Computed values

Compound  Symmetry  experiment  Theory  Result
triclinic NiZnNaF6  P1  -  r2SCAN+U  computed smallest direct band-gap energy E_g,dir 0.57 eV
CuScS2  P3m1  smallest direct gap = 2.3 eV (optical absorption)  r2SCANh  computed smallest direct band-gap energy E_g,dir 2.46 eV; ρ_calc 3.94 g/cc; E_hull (compound itself excluded from the hull) -28 meV per atom
rhombohedral NbAl2LiO6  R3  -  r2SCANh  computed smallest direct band-gap energy E_g,dir 5.16 eV; ρ_calc 4.41 g/cc; E_hull (compound itself excluded from the hull) 70 meV per atom
K2NiPdF6  Fm-3m  -  r2SCAN+U  computed smallest direct band-gap energy E_g,dir 2.36 eV
tetragonal CrMg2SrN4  I-42m  -  HSE  computed smallest direct band-gap energy E_g,dir 2.18 eV
rhombohedral GePH4Cl3  R3m  -  r2SCAN+D4  computed smallest direct band-gap energy E_g,dir 2.31 eV
tetragonal BeLiP  P4/nmm  -  r²SCAN  computed smallest direct band-gap energy E_g,dir 1.97 eV
BaLaMgRuO6  Pc  -  r²SCAN  computed smallest direct band-gap energy E_g,dir 1.44 eV